compound  space group  case  experimental value  method  remark  V/N [Å^3/atom]
monoclinic MoWS2Se2  #6  under biaxial strain of +2% in the (001) plane  -  GFN1-xTB (tight binding)  doubtful: it relaxed to a cell whose proportions differ from the given one's by over 8%  18.9
trigonal Nb5TaCN5  #156  -  -  PET-OMAD-S (machine-learned potential)  -  10.6
tetragonal CoKF3  #123  -1% [100] uniaxial strain  unstrained CoKF3 (Pm-3m): volume 13.49 Å³/atom (diffraction)  GGA-PBEsol  -  13.0
TaWMoN3  R3  -1.5% biaxial strain in the (0001) plane  -  PET-MAD-S 1.6 (machine-learned potential)  -  10.1
monoclinic MnPb4S2Te3  #12  -  -  CHGNet 0.3.0 (machine-learned potential)  -  30.9
Cs5Cl3Br2  Cmmm  +2% uniaxial strain along [010]  -  GGA-PBEsol  -  36.0
orthorhombic In2ZnSe4  #40  -  In2ZnSe4 (I-4): volume 26.60 Å³/atom (diffraction)  GGA-PBEsol  -  26.6
trigonal Al2Ga  #164  under biaxial strain of +1.2% in the (0001) plane  -  BLYP  -  18.8
NaCl-type LiH  -  -  volume 8.16 Å³/atom (diffraction)  PBE+D3(BJ)  -  7.3
trigonal BAl2N3  #156  at 3 gigapascals  -  PET-OMAD-S (machine-learned potential)  -  8.9
CaPbH4  P-6m2  -  -  LDA  -  10.9
cubic Cd2MgTeO6  #225  -  -  LAK  -  11.9
orthorhombic ordered Si0.5Ge0.5  #51  -  -  GGA-PBE  -  22.1
tetragonal ordered Ge0.3Si0.7  #119  -  -  GFN1-xTB (tight binding)  -  22.6
monoclinic NiCo2Ru2Si10  #8  under biaxial strain of +1% in the (001) plane  -  GGA-PBEsol  -  13.6
orthorhombic NiMnZr  #38  -  -  GGA-PBE  -  14.3
hexagonal PtMoTe4  #187  -  -  LDA  -  24.1
hexagonal PbSnTa2S4  #187  -  -  GGA-PBEsol  -  20.8
hexagonal NbCrC2  #187  -  -  GGA-PBEsol  -  9.7
monoclinic Al2GaInP4  #6  -  -  GGA-PBEsol  -  21.5
rhombohedral ordered InP0.75Sb0.25  #160  -  -  GFN1-xTB (tight binding)  -  28.2
cubic ordered Ga0.25In0.75N  #215  -  -  GGA-PBEsol  -  14.4
orthorhombic NbCr2TiO8  #65  -  -  PET-OMat-S (machine-learned potential)  -  10.9
cubic Sn2PdLi  #225  -  -  MACE-MPA-0 (machine-learned potential)  -  19.8
trigonal NbW2TiS8  #156  under biaxial strain of +1% in the (0001) plane  -  GFN1-xTB (tight binding)  -  17.0
tetragonal GaSb  #123  at 1.5 gigapascals  -  PET-OMAD-S (machine-learned potential)  -  22.2
cubic Ge7C  #215  -  -  GGA-PBEsol  -  19.8
BaSrCaMgSi2O8  P3m1  +3% uniaxial strain along [0001]  -  rigid-ion Morse (force field)  -  13.4
hexagonal Cu3Pt2  #194  -  -  PET-OMat-S (machine-learned potential)  -  16.1
rhombohedral Ta3Hf2C5  #166  under biaxial strain of +1% in the (0001) plane  -  SevenNet-l3i5 (machine-learned potential)  -  11.9
trigonal ZnCd2F6  #164  -  -  WC  -  12.1
monoclinic Al2GaIn2P5  #8  under biaxial strain of -3% in the (010) plane  -  GFN1-xTB (tight binding)  -  22.5